Computed values

DFT-LDA gives TaN [P63mc, #186] an electronic density of states near the Fermi level (within about 0.2 eV) of 0.223 states/eV per atom.

r2SCAN meta-GGA gives AlB2-type CrB2 (+2% equibiaxial strain in (0001), other strain components zero) an electronic density of states near the Fermi level (within about 0.2 eV) of 0.308 states/eV per atom, a mean magnitude of the group velocity on the Fermi surface of 4.558 10⁵ m/s, a degree of spin polarisation around EF of 44.67 % and a largest single-site spin moment (m_max) of 2.151 Bohr magnetons. When CrB2 (P6/mmm) is measured, the ordered moment is 0.5 μB (for Cr, in a cycloidal order, by neutron scattering, on a very thin sample).

AM05 predicts that Sc2TiCu [P4/mmm, #123] (-1.5% axial strain in the [001] direction) has an electronic density of states near the Fermi level (within about 0.2 eV) of 1.199 states/eV per atom and a mean magnitude of the group velocity on the Fermi surface of 2.328 10⁵ m/s.

r2SCAN meta-GGA gives RuCo3Ag [R3m, #160] an electronic density of states near the Fermi level (within about 0.2 eV) of 0.807 states/eV per atom, a degree of spin polarisation around EF of -29.07 % and a largest single-site spin moment (m_max) of 2.019 Bohr magnetons.

rev-vdW-DF2 predicts that CaScSb2 [I4/mmm, #139] (biaxial ε∥ = +3.6%, (001) plane) has an electronic density of states near the Fermi level (within about 0.2 eV) of 0.714 states/eV per atom.

HSE06 hybrid DFT predicts that PuIr2Si2 [P4/nmm, #129] (+2.25% axial strain in the [110] direction) (remark: not the ground state) has an electronic density of states near the Fermi level (within about 0.2 eV) of 0.434 states/eV per atom, a degree of spin polarisation around EF of 9.50 % and a largest single-site spin moment (m_max) of 4.801 Bohr magnetons.

GGA-PBEsol predicts that La2Ir3CuAl4 [P-4m2, #115] has an electronic density of states near the Fermi level (within about 0.2 eV) of 0.740 states/eV per atom.

GGA-PBEsol gives AuNiIn2 [P3m1, #156] an electronic density of states near the Fermi level (within about 0.2 eV) of 0.487 states/eV per atom.

SCAN predicts that Y2AuMg [Fm-3m, #225] has an electronic density of states near the Fermi level (within about 0.2 eV) of 0.690 states/eV per atom and a mean magnitude of the group velocity on the Fermi surface of 4.134 10⁵ m/s.

GGA-PBEsol predicts that Zr3IrCu2Al3 [P-62m, #189] (pressurized to 12 GPa) has an electronic density of states near the Fermi level (within about 0.2 eV) of 0.780 states/eV per atom.

vdW-DF-cx gives CrCo7 [P4/mmm] (remark: doubtful) an electronic density of states near the Fermi level (within about 0.2 eV) of 1.279 states/eV per atom, a degree of spin polarisation around EF of -47.70 % and a largest single-site spin moment (m_max) of 1.618 Bohr magnetons.

GGA-PBEsol predicts that V3IrN [Pm-3m] has an electronic density of states near the Fermi level (within about 0.2 eV) of 0.786 states/eV per atom.

HSE06 hybrid DFT predicts that Au2GaAl2 [Cmc21, #36] (remark: doubtful) has an electronic density of states near the Fermi level (within about 0.2 eV) of 0.251 states/eV per atom.

PBEsol+SOC predicts that gamma-MnS [P63mc] (at 2 GPa) (remark: not the ground state) has an electronic density of states near the Fermi level (within about 0.2 eV) of 0.607 states/eV per atom, a largest single-site spin moment (m_max) of 4.188 Bohr magnetons and a maximum on-site orbital magnetic moment (absolute value) of 0.006 Bohr magnetons. In the lab, MnS (wurtzite, P63mc) at ambient pressure shows an ordered moment of 5 μB (for Mn).

HSE06 hybrid DFT gives Pt2NiAl3 [P-4m2, #115] (pressurized to 8 GPa) an electronic density of states near the Fermi level (within about 0.2 eV) of 0.338 states/eV per atom.

r2SCAN meta-GGA predicts that Mo2WN [P63/mmc, #194] has an electronic density of states near the Fermi level (within about 0.2 eV) of 0.616 states/eV per atom.

r²SCAN+rVV10 gives InZrN2 [P4/mmm, #123] (at the lattice parameters of YZrN2) an electronic density of states near the Fermi level (within about 0.2 eV) of 0.287 states/eV per atom and a mean magnitude of the group velocity on the Fermi surface of 7.861 10⁵ m/s.

optB88-vdW predicts that Ba4Pt [Pm-3m, #221] (biaxial ε∥ = +0.75%, (001) plane) has an electronic density of states near the Fermi level (within about 0.2 eV) of 0.782 states/eV per atom.

HSE06 hybrid DFT predicts that FePdS2 [P-6m2, #187] (uniaxial ε_[0001] = -3%, ε⊥ = 0) has an electronic density of states near the Fermi level (within about 0.2 eV) of 0.314 states/eV per atom, a degree of spin polarisation around EF of 34.17 % and a largest single-site spin moment (m_max) of 2.619 Bohr magnetons.

GGA-PBEsol predicts that Ag2NiSiTe4 [I-42m, #121] has an electronic density of states near the Fermi level (within about 0.2 eV) of 0.576 states/eV per atom.

AM05 gives MgSc2Fe [P4/mmm, #123] (biaxial ε∥ = +1%, (001) plane) an electronic density of states near the Fermi level (within about 0.2 eV) of 0.481 states/eV per atom, an elastic strain energy of 1.601 meV/atom and a mean in-plane stress σ∥ (positive = tensile) of 1.379 GPa.

GGA-PBEsol predicts that Pt2ZnGe2 [P-3m1, #164] (pressurized to 8 GPa) has an electronic density of states near the Fermi level (within about 0.2 eV) of 0.415 states/eV per atom.

r2SCAN meta-GGA gives Ag3In [I4/mmm, #139] (-1.6% axial strain in the [001] direction) an electronic density of states near the Fermi level (within about 0.2 eV) of 0.268 states/eV per atom, a mean magnitude of the group velocity on the Fermi surface of 13.86 10⁵ m/s, an elastic strain energy of 0.580 meV/atom and a uniaxial stress (tension positive) of -0.519 GPa.

GGA-PBEsol gives Hf2FeSi [Pmmn, #59] an electronic density of states near the Fermi level (within about 0.2 eV) of 0.795 states/eV per atom, a degree of spin polarisation around EF of -2.88 %, a largest single-site spin moment (m_max) of 0.226 Bohr magnetons and a relative energy vs. the Cmcm polymorph of 12.57 meV/atom.